Experiment gives unstrained PbSe (Fm-3m) a band gap of 0.28 eV (300 K, direct).
Task: estimate the GGA-PBEsol result for lead selenide (space group I4/mmm) (biaxially strained by +1% in the (001) plane).
Answer: calculated maximum bandgap in the neighbourhood of the Fermi energy 0.227 eV and calculated occupied-unoccupied gap 0.227 eV

Task: estimate the MACE-MPA-0 (machine-learned potential) result for the (110) surface plane of ordered CsBr0.5I0.5 (space group P4/mmm) (12.4 Å slab).
Answer: surface energy γ 0.15 J m-2

Task: estimate the MACE-MPA-0 (machine-learned potential) result for NaBa3BiO6 (space group R-3c).
Answer: ΔE_f -2.20 eV per atom

Q: What does rVV10 give for a neutral native Cl interstitial in β-magnesium chloride (space group P-3m1) (72-atom simulation cell, +1% equibiaxial strain parallel to (0001))?
A: The total spin magnetic moment of the cell is 1 μ_B and the highest spin moment of any atom is 0.484 μ_B.

In experiments on CdGa2O4 (Fd-3m), the band gap is 3.5 eV (powder, diffuse reflectance).
Task: estimate the HSE06@PBE result for spinel cadmium gallate.
Answer: calculated maximum bandgap in the neighbourhood of the Fermi energy 3.256 eV and calculated occupied-unoccupied gap 3.256 eV

As measured, Mo (Im-3m) has a mean surface energy of 1.96 J/m² (solid-vapor, at the melting point).
Task: estimate the MACE-MPA-0 (machine-learned potential) result for the (111) surface of Mo (space group Im-3m) (6.3 Å film).
Answer: surface energy γ 3.24 J m-2

Task: estimate the GGA-PBEsol result for Al1 As3 Ga1 In1 (space group Imm2) (remark: doubtful: it includes the strain energy of another functional's geometry).
Answer: ΔE_f -0.29 eV per atom

Q: What does PW91 give for the (010) surface of YZrPt2 (space group Amm2) (5.3 Å film) (remark: doubtful: it includes the strain energy of another functional's geometry)?
A: The surface energy γ is 1.59 J m-2.